First-principles data

With PBEsol, we obtain for a neutral Hf-on-Pt antisite (HfPt) (site 2 of 4) in HfPt9Sn2 (space group P4/mmm, tetragonal) (24-atom supercell, referenced to the pure elements) a formation energy of -0.78 eV.
Calculations on TaRuSi (space group Pnma) with r2SCAN+SOC (remark: doubtful: it includes the strain energy of another functional's geometry) yield a formation energy of -0.71 eV per atom.
Calculations on a Cd atom occupying a Mg lattice site (CdMg) (12-fold site) in Ag4Mg8Y (space group C2/m, monoclinic) (1 in every 16 substituted) with HSE06 yield a density of states within about 0.4 eV of the Fermi level of 0.413 states/eV per atom.
With LDA, we obtain for a neutral Al vacancy (VAl) (12-fold site) in Al5PdY (space group P4/mmm, tetragonal) (28-atom supercell, referenced to the pure elements) (remark: doubtful: it includes the strain energy of another functional's geometry) a formation energy of 1.60 eV.
With HSE12s, we obtain for a Ca4MgSr(101) slab (space group P4/mmm, tetragonal) (11.6 Å thin film) (remark: doubtful: it includes the strain energy of another functional's geometry) a surface energy of 0.54 J/m².
Calculations on the (001) surface of V (space group Pm-3n) (11.2 Å film) with WC yield a density of states within about 0.2 eV of the Fermi level of 1.507 states/eV per atom.
Calculations on F3LiNa2O3W (space group R3, rhombohedral) with r²SCAN yield a volume of 12.2 Å³ per atom.
Calculations on a neutral P-on-In antisite (PIn) in GaIn4P5 (space group I-4, tetragonal) (30 atoms/cell) with r²SCAN yield a calculated widest gap near the Fermi level of 0.617 eV and a calculated gap between filled and empty levels of 0.617 eV. Experiment gives undoped Ga0.2In0.8P (alloy, F-43m) a band gap of 1.54 eV (single crystal, 300 K, direct, absorption).
Calculations on a Ca2S4Si(010) slab (space group Fddd, orthorhombic) (11.9 Å thin film) with r²SCAN yield an ionization energy of 6.17 eV.
Calculations on a neutral Ca vacancy (next to 3 Ca, 1 La and 12 Zn) in Ca3LaZn8 (space group P3) (36-atom cell, from the pure elements) with r2SCAN+SOC (remark: doubtful: it includes the strain energy of another functional's geometry) yield a formation energy of 1.18 eV.
With r²SCAN, we obtain for CMg2Y6 (space group C2/m, monoclinic) a density of states within about 0.2 eV of the Fermi level of 0.672 states/eV per atom.
With PET-OMat-S (machine-learned potential), we obtain for a neutral Al vacancy (VAl) (14-fold site) in Al3PtRu2 (space group Cmmm, orthorhombic) (24-atom supercell, referenced to the pure elements) a formation energy of 4.17 eV.
With PBEsol, we obtain for a neutral In vacancy (VIn) (next to 6 Ca and 3 Zn) in CaInZn (space group P31m, trigonal) (27-atom supercell, referenced to the pure elements) a formation energy of 0.77 eV.
Calculations on an In atom occupying an Ag lattice site (InAg) in AgCaPt4 (space group F-43m, cubic) (1 in every 8 substituted) with HSE06 (remark: doubtful: it includes the strain energy of another functional's geometry) yield a substitution energy of -1.00 eV.
Calculations on a two-dimensional crystal of AsClTe with LDA (remark: doubtful) yield an electron affinity of 5.39 eV.
Calculations on L21 GaNi2V with r²SCAN yield a volume of 11.8 Å³ per atom. When it is measured, the volume is 12.23 Å³/atom (diffraction).